Within DFT-PBEsol, LaGe3 (space group P63/mmc) is found to have a density of 7.027 g/cm3, an average nearest-neighbor distance of 2.821 Å, a lattice constant a of 6.345 Å, a lattice constant c of 4.837 Å and a mean bond length between the La site and its 12 nearest neighbours of 3.195 Å.
Li2YScTe4 (space group Imma) was studied in DFT (r2SCAN), where its cell volume per atom equals 27.5 Å3/atom.
Within PBEsol+U+D3(BJ), uranium nitride chloride (space group P4/nmm) (remark: doubtful: it relaxed to a cell whose proportions differ from the given one's by over 8%) is found to have a cell volume per atom of 17.4 Å3/atom. Experimentally, it has a volume of 17.97 Å³/atom (diffraction).
Within HSE06+D3(BJ), AgI4 (space group C2/m) (remark: doubtful: the average over energy may be far from the value at the Fermi level itself, and can even change the other way) is found to have a density of states within about 0.2 eV of the Fermi energy of 0.333 states/eV per atom.
Within DFT (r2SCAN), pyrite iridium disulfide is found to have a Voigt-Reuss-Hill Poisson ratio ν_VRH of 0.264, a longitudinal sound velocity vl (polycrystalline) of 5.891 km s⁻¹, a transverse acoustic velocity vT in polycrystalline form of 3.337 km s⁻¹ and a Debye temperature from elastic constants of 442.4 K.
Within DFT-PBEsol, Y3Co3Sn (space group Cmcm) is found to have a cell volume per atom of 19.2 Å3/atom.
Within hybrid DFT (HSE06), Sn2Cd6S7Se (space group P3m1) is found to have a calculated minimum direct band gap of 1.693 eV and an optical transition energy (median) of 5.681 eV.
Fe7Al2 (space group P-3m1) (at a pressure of 5 GPa) was studied in DFT-PBEsol, where its volumetric strain equals -2.744 %.
Within rev-vdW-DF2, silicon phosphide (space group R-3m) is found to have a calculated minimum direct band gap of 1.933 eV. When SiP (Cmc21) is measured, the band gap is 1.71 eV.
α-cristobalite silica (space group P41212) (sheared by +2.25% between the [001] and [100] axes) was studied in non-SCC DFTB (tight binding), where its strain-induced change in total energy equals 1.511 meV atom⁻¹ and its τ equals 1.591 GPa.
Li2BaSiO4 (space group I-42m) was studied in DFT-PBEsol, where its wavenumber of the lowest-lying optical phonon at the Brillouin zone centre (negative if imaginary) equals 137.5 cm^-1, its mean high-frequency relative permittivity equals 3.234, its polarization-averaged long-wavelength refractive index equals 1.798 and its birefringence Δn (ne − no) equals 0.023.
SnHgZn2S4 (space group I-42m) (under biaxial strain of -3% in the (001) plane) was studied in TASK, where its calculated band gap equals 1.77 eV.
Sc8AsP3Te4 (space group R-3m) was studied in hybrid DFT (HSE06), where its heat of formation equals -1.57 eV atom⁻¹.
Within DFT (LDA), lithium disulfide (space group P63/mmc) (under biaxial strain of +4.5% in the (0001) plane) is found to have a calculated minimum direct band gap of 1.309 eV.
GaBPAs (space group R3m) (under biaxial strain of -1.2% in the (0001) plane) was studied in hybrid DFT (HSE06) (remark: without LO-TO splitting), where its highest optical phonon frequency at Γ equals 735 cm^-1.
full-Heusler MnPd2Sb was studied in PET-OMat-S (machine-learned potential), where its cell volume per atom equals 16.9 Å3/atom. In experiments on it, the volume is 16.57 Å³/atom (diffraction).
copper(I) dicyanamide (space group Cmcm) (+1% uniaxial strain parallel to [001]) was studied in rev-vdW-DF2, where its average electron effective mass equals 0.38 m0.
Within hybrid DFT (HSE06), HfWV2Si4 (space group Pmm2) (remark: without LO-TO splitting) is found to have a highest optical phonon frequency at Γ of 436 cm^-1.
wurtzite indium antimonide was studied in DFT (LDA), where its cell volume per atom equals 34.0 Å3/atom. In the lab, InSb (F-43m) shows a volume of 33.98 Å³/atom (diffraction).
La2Ni3 (space group Cmce) (-1% uniaxial strain parallel to [001]) was studied in DFT (r2SCAN), where its cell volume per atom equals 18.9 Å3/atom. Measurements on unstrained La2Ni3 (Cmce) find a volume of 19.68 Å³/atom (diffraction).
Mg3Hg3Se4Te2 (space group P3m1) (at a pressure of 1 GPa) was studied in DFT-PBEsol, where its cell volume per atom equals 29.0 Å3/atom.
Ba2Ru4As3P (space group Amm2) was studied in SevenNet-l3i5 (machine-learned potential) (remark: without LO-TO splitting), where its highest optical phonon frequency at Γ equals 339 cm^-1.
Within DFT (r2SCAN), Pb3Zn2S2Te3 (space group Imm2) is found to have a mh* (harmonic average over directions) of 0.496 m0.
Within AM05, Mn6PtPd (space group Fm-3m) is found to have a net magnetic moment μ of 0.29 μB per atom.
Within DFT (LDA), HgZnSTe (space group R3m) is found to have a calculated band gap of 0.00 eV.
Within rVV10, Er2CCl2 (space group P-3m1) is found to have a highest spin moment of any atom of 2.832 μ_B.
Within SevenNet-0 (machine-learned potential), Mg3Se2Te (space group P3m1) is found to have a heat of formation of -1.12 eV atom⁻¹.
Sn3Bi6Te11Se (space group Cm) was studied in LAK (remark: doubtful: it includes the strain energy of another functional's geometry), where its heat of formation equals -0.15 eV atom⁻¹.
Within DFT-PBEsol, InGaB4 (space group Immm) is found to have a cell volume per atom of 10.4 Å3/atom.
Within DFT (LDA), ScBiO4 (space group Cmmm) is found to have a K0 of 174 GPa.
Ba2Ir2Al7In (space group P2/m) was studied in MACE-MPA-0 (machine-learned potential), where its cell volume per atom equals 22.5 Å3/atom.
Within DFT (LDA), FeGaAl (space group I4mm) (remark: doubtful: it includes the strain energy of another functional's geometry) is found to have a heat of formation of -0.30 eV atom⁻¹.